Calculated properties

- orthorhombic PbFeO(BO₃) [Pnma]: r2SCAN+D3 volume per atom 12.4 A^3/atom; vs measured: volume 12.43 Å³/atom (diffraction)
- L12 YbIn₃: SCAN volume per atom 23.9 A^3/atom; vs measured: volume 24.51 Å³/atom (diffraction)